DFT results

Task: estimate the PW91 result for Ni₂PdSn (Fm3̄m, no. 225) (keeping the Ni₂CuSn lattice).
Answer: calculated band gap 0.00 eV

Task: estimate the r2SCAN result for BaPbZr₂O₆ (Pmm2, no. 25) (remark: doubtful).
Answer: hole eff. mass (directional harmonic avg.) 1.701 m_0

Task: estimate the PET-OMAD-S (machine-learned potential) result for α-cristobalite silicon(IV) oxide (P4₁2₁2, no. 92).
Answer: cell volume per atom 14.8 Å³ per atom
In the lab, it shows a volume of 14.27 Å³/atom (diffraction).

Q: What does rVV10 give for WMoS₂Te₂ (P6̄m2, no. 187) (biaxially strained by +1.6% in the (0001) plane) (remark: without LO-TO splitting)?
A: The ω_max(Γ) is 396 1/cm.

Q: What does optB88-vdW give for TaSiC₂ (P4̄m2, no. 115)?
A: The D(E) averaged from about 0.2 eV below to about 0.2 eV above E_F is 0.541 states/eV per atom and the Fermi velocity averaged over the Fermi surface is 3.948 10⁵ m/s.

Task: estimate the PET-OMat-S+D3(BJ) (machine-learned potential) result for ordered InAs₀.₅Sb₀.₅ (P3m1, no. 156).
Answer: E_form -0.08 eV/atom

Task: estimate the PBEsol result for hafnium(III) nitride (P6̄m2, no. 187).
Answer: cell volume per atom 11.6 Å³ per atom
Experiment gives HfN (Fm-3m) a volume of 11.53 Å³/atom (diffraction).

Task: estimate the HSE06 result for a 2D sheet of gallium monotelluride (keeping the GaSe lattice).
Answer: calculated minimum direct band gap 3.115 eV

Q: What does HSE06 give for orthorhombic yttrium orthochromite (alternating spin-up and spin-down (010) planes)?
A: The magnetization M is 0.00 μ_B/atom.

Q: What does rev-vdW-DF2 give for ScZnInO₄ (R3m, no. 160) (biaxially strained by +1% in the (0001) plane)?
A: The energy relative to the unstrained structure is 2.265 meV/atom and the mean in-plane stress σ_∥ (positive = tensile) is 2.924 GPa.

Q: What does PET-OMat-S (machine-learned potential) give for hexagonal ferrous selenide (P6₃/mmc, no. 194) (biaxially strained by -0.75% in the (0001) plane)?
A: The energy relative to the unstrained structure is 0.833 meV/atom and the mean in-plane stress σ_∥ (positive = tensile) is -1.013 GPa.

Q: What does PBE give for SrTiO3 (Imma) (-1.6% biaxial strain in the (001) plane)?
A: The cell parameter a is 5.481 Å, the unit cell dimension b is 7.743 Å, the c is 5.637 Å, the density is 5.095 g/cm3, the mean NN distance is 2.088 Å and the distance from titanium to the closest atom in its first coordination shell is 1.947 Å.
Measurements on unstrained SrTiO3 (Pm-3m) find a density of 5.12 g/cm³ (293 K).

Q: What does PBEsol give for Hf₂ZrTiSi₄ (Pmm2, no. 25)?
A: The cell parameter a is 3.760 Å, the unit cell dimension b is 7.515 Å, the c is 4.714 Å, the density is 7.585 g/cm3 and the mean NN distance is 2.651 Å.

Q: What does SevenNet-0 (machine-learned potential) give for NiCuAl₂ (P4/mmm, no. 123) (remark: doubtful: it relaxed to a cell whose proportions differ from the given one's by over 8%)?
A: The lowest q = 0 optical phonon frequency ν_opt (minus sign if imaginary) is 69.43 1/cm.

Task: estimate the vdW-DF-C09 result for SnReS₂Se₂ (P3m1, no. 156).
Answer: cell volume per atom 21.1 Å³ per atom

Q: What does PBE+D3(BJ) give for AlB₇N₈ (Cmm2, no. 35) (-0.5% uniaxial deformation along [100])?
A: The cell volume per atom is 9.4 Å³ per atom.